Crystal; Space group; Functional; Result; measured
Zr2Ag; C2/m; DFT-r2SCAN; volume per atom 21.2 Å³/atom; Zr2Ag (I4/mmm): volume 21.08 Å³/atom (diffraction)
In3Sr2; Cmce; DFT-r2SCAN; "bandwidth of hyperbolic dispersion 0.00 eV; absorptive part ε_2 of the interband dielectric function averaged from 800 to 2500 nm 34"; -
BiHgSbS4; C2/m; r2SCAN+rVV10; CBM effective mass 0.33 m₀; -
TlAcSe2O8; C2/m; DFT-r2SCAN; heat of formation -1.49 eV/atom; -
GaZn2Ti2; Cmmm; DFT-r2SCAN; "V_zz at the Ti nucleus 2.43 ×10²¹ V/m²; η_Q(Ti) 0.01; absolute value of eQV_zz/h at the titanium nucleus 14.5 MHz; Ti NQR frequency ν_NQR (highest line) 3.10 MHz; V_zz at the Zn nucleus 3.79 ×10²¹ V/m²; η_Q(Zn) 0.87"; -
HfCu2Te2S; C2/m; DFT-r2SCAN; "nearest-neighbour Cu–S distance 2.30 Å; nearest-neighbour Hf–S distance 2.51 Å; nearest-neighbour Cu–Te distance 2.56 Å"; -
Pt2CuNa2O6; C2/m; DFT-r2SCAN; "electron density-of-states effective mass 11 m₀; 300 K effective density of conduction-band states N_C 9.5e+20 per cm³; gap to the next-higher conduction band in the same spin channel 0.54 eV; hole effective mass 26 m₀; valence-band density-of-states effective mass 18 m₀; 300 K effective density of valence-band states N_V 1.9e+21 per cm³"; -
NaB3H8; Pmn21; r2SCAN+rVV10; CBM effective mass 1.90 m₀; -
LaIrZn2; R3m; DFT-r2SCAN; "perceptual lightness L* 81; CIELAB a* (+ red, − green) 1; b* value 6; chroma in the CIE L*a*b* colour space 6"; -
C14H14BrNO5; P21; r2SCAN+rVV10 shifted to the HSE06 gap; "RI (long-wavelength limit) 1.72; optical dielectric constant 2.94; n(589 nm) 1.75; optical birefringence (λ → ∞) 0.237; double refraction for 589 nm light 0.265; Abbe number 28"; -
RuCaNa2Cl8; P2/m; r2SCAN+rVV10; "absolute value of eQV_zz/h at the calcium nucleus 4.48 MHz; Ca NQR frequency ν_NQR (highest line) 0.900 MHz; V_zz at the Ru nucleus 18.2 ×10²¹ V/m²; η_Q(Ru) 0.06; absolute value of eQV_zz/h at the ruthenium nucleus 202 MHz; Ru NQR frequency ν_NQR (highest line) 60.6 MHz"; -
AlMoFe2; P4/mmm; DFT-r2SCAN; "V_zz at the Al nucleus -1.46 ×10²¹ V/m²; η_Q(Al) 0.08; absolute value of eQV_zz/h at the aluminum nucleus 5.17 MHz; Al NQR frequency ν_NQR (highest line) 1.55 MHz"; -